DFT results

## rhombohedral sodium niobate (No. 160), (0001)-plane biaxial strain: +1.6%
PBE results
cell volume per atom: 13.0 A^3/atom
observed: unstrained NaNbO3 (Pbcm): volume 11.89 Å³/atom (diffraction)

## K2AgI3 (P-3m1)
r2SCAN results
cell volume per atom: 38.2 A^3/atom
observed: K2AgI3 (Pnma): volume 38.47 Å³/atom (diffraction)

## trigonal CdZnTe$_{2}$ (No. 156), P = 6 GPa
PBEsol results
cell volume per atom: 27.9 A^3/atom

## tetragonal CdHgSeTe (No. 119)
MACE-MPA-0 (machine-learned potential) results
cell volume per atom: 33.8 A^3/atom

## Cd3Ga2SnO8 (Cm), +2.4% biaxial strain in the (001) plane
SevenNet-0 (machine-learned potential) results
cell volume per atom: 13.6 A^3/atom

## cubic SnSi$_{7}$ (No. 215)
GFN1-xTB (tight binding) results
cell volume per atom: 23.0 A^3/atom

## hexagonal barium selenide (No. 194), at 0.5 GPa, starting from the P63/mmc structure
r2SCAN results
cell volume per atom: 36.1 A^3/atom
observed: BaSe (Fm-3m) at ambient pressure: volume 35.94 Å³/atom (diffraction)

## B2 YZn (No. 221), (111)-plane biaxial strain: +2%
PET-MAD-S 1.6 (machine-learned potential) results
cell volume per atom: 23.4 A^3/atom
observed: unstrained YZn (Pm-3m): volume 22.56 Å³/atom (diffraction)

## tetragonal NbNO (No. 109), P = 16 GPa
PET-OMAD-S (machine-learned potential) results
cell volume per atom: 12.0 A^3/atom
observed: NbNO (P21/c) at ambient pressure: volume 10.65 Å³/atom (diffraction)

## beta-Ti3Au (Pm-3n)
PBEsol results
cell volume per atom: 16.0 A^3/atom
observed: volume 16.54 Å³/atom (diffraction)

## rhombohedral CuIn (No. 166)
PBE+D3(BJ) results
cell volume per atom: 17.6 A^3/atom

## FeB-type titanium monosilicide, uniaxial [010] strain of +1.5%
r2SCAN results
cell volume per atom: 14.8 A^3/atom